Calculated properties

We ran MACE-MPA-0 (machine-learned potential) on Hg2Nb2O7 pyrochlore (biaxially strained by +1% in the (001) plane) and found that its lowest ω_opt(Γ) (< 0 if imaginary) is -150.8 cm^-1. When nickel cobalt sulfide (NiCo2S4) (Fd-3m) is calculated with r²SCAN, the density of electronic states g(E) within roughly 0.4 eV on either side of the Fermi level is 0.526 states/eV per atom. When sodium lanthanum hafnium oxide (NaLaHf2O6) (I-42m) (-1% strain applied along the [001] axis) is calculated with SevenNet-l3i5 (machine-learned potential), the average volume per atom is 13.4 Å^3/atom. We ran PBEsol on Cu3TeS3Cl (R3m) (biaxially strained by +2% in the (0001) plane) (remark: doubtful) and found that its hole effective mass mh* harmonically averaged over directions is 0.665 m₀. In the lab, ZrSe2 (phase not stated) shows a band gap of 1.2 eV (single crystal, 298 K, indirect, E perpendicular to c, optical transmission). We ran GW (G₀W₀@PBE) on zirconium selenide (ZrSe2) (P4_2/nmc) and found that its calculated band-gap energy is 0.94 eV. When manganese iron nickel boride (MnFe2NiB2) (Fmm2) (applied [100]–[010] shear of +3.6%) is calculated with r²SCAN, the density of electronic states g(E) within roughly 0.2 eV on either side of the Fermi level is 0.550 states/eV per atom, the spin polarization near the Fermi level is -10.75 % and the max. atomic spin moment ms is 2.555 Bohr magnetons. When lithium hafnium iridium boride (Li3Hf2Ir3B) (R3m) is calculated with PET-OMat-S (machine-learned potential), the G_VRH is 65.66 GPa, the Young's modulus (Voigt–Reuss–Hill average) is 171.5 GPa, the elastic modulus C11 is 280.9 GPa, the elastic modulus C12 is 99.99 GPa, the elastic modulus C13 is 83.49 GPa and the elastic modulus C33 is 236.4 GPa. We ran PBE on ordered PbZr0.5Ti0.5O3 (I4mm) (biaxially strained by -2% in the (001) plane) and found that its calculated band-gap energy is 2.18 eV. We ran LDA on ordered Hf0.5Zr0.5C (P4/mmm) (-1.5% strain applied along the [100] axis) and found that its density of electronic states g(E) within roughly 0.2 eV on either side of the Fermi level is 0.141 states/eV per atom, its E(ε) − E(0) is 3.907 meV/atom and its σ_uniaxial (tensile > 0) is -6.761 GPa. We ran PBE on AlB2N3 (Imm2) (+2.25% shear strain between [010] and [001]) and found that its total (electronic + ionic) dielectric constant is 9.0. When ScZnInO4 (R3m) (+3% shear strain between [0001] and [1-100]) is calculated with LDA, the hole effective mass mh* harmonically averaged over directions is 1.861 m₀, the E(ε) − E(0) is 1.836 meV/atom and the shear component of the stress tensor is 1.594 GPa. We ran r²SCAN on In5P2As3 (Imm2) and found that its electron effective mass is 0.03 m₀. When BeSeO4 (I-4) is calculated with LAK, the bulk modulus B0 is 36 GPa. We ran PBEsol on potassium zirconium molybdenum selenide (K2ZrMoSe6) (P4/mmm) (at 6 GPa) and found that its calculated band-gap energy is 0.00 eV. We ran PBE on Zn2SiO4-II (+2.4% strain applied along the [001] axis) and found that its E(ε) − E(0) is 1.700 meV/atom and its σ_uniaxial (tensile > 0) is 1.909 GPa. In experiments on Co2TiO4 (alloy, Fd-3m) at ambient pressure, the ordered moment is 2.11 μB (for Co, 1.6 K, neutron powder diffraction). When spinel Co2TiO4 (Fd-3m) (at 10 GPa) is calculated with PBEsol, the density of electronic states g(E) within roughly 0.4 eV on either side of the Fermi level is 0.667 states/eV per atom, the spin polarization near the Fermi level is -86.71 % and the max. atomic spin moment ms is 2.429 Bohr magnetons. We ran LDA on ZnSO4 (F-43m) and found that its electron effective mass is 0.52 m₀. We ran PBE on Ba2CuS3 (P-6) and found that its theoretical density is 3.380 g/cc, its average nearest-neighbor distance ⟨dNN⟩ is 2.506 Å, its lattice parameter a is 7.253 Å, its lattice constant c is 4.684 Å and its average S-site bond length (first coordination sphere) is 2.215 Å. When 2H delafossite CuInO2 (biaxially strained by +2.4% in the (0001) plane) is calculated with PBE, the lowest ω_opt(Γ) (< 0 if imaginary) is 36.73 cm^-1. We ran rSCAN on lead tin telluride (PbSn4Te5) (I4/mmm) and found that its average volume per atom is 32.9 Å^3/atom. When AlSb (F-43m) is measured, the volume is 28.86 Å³/atom (diffraction). We ran LDA on wurtzite AlSb (P63mc) and found that its average volume per atom is 28.7 Å^3/atom. We ran PBEsol on ordered W0.5Mo0.5O3 (P4mm) and found that its average volume per atom is 13.9 Å^3/atom. When titanium tungsten oxide (TiWO5) (I4mm) is calculated with MACE-MPA-0 (machine-learned potential) (remark: without LO-TO splitting), the ω_max(Γ) is 919 cm^-1. We ran r²SCAN on ordered Hf0.5Ti0.5WO4 (P2/m) (biaxially strained by -2.4% in the (001) plane) and found that its density of electronic states g(E) within roughly 0.4 eV on either side of the Fermi level is 0.474 states/eV per atom, its E(ε) − E(0) is 10.70 meV/atom and its average in-plane stress (tensile positive) is -6.125 GPa.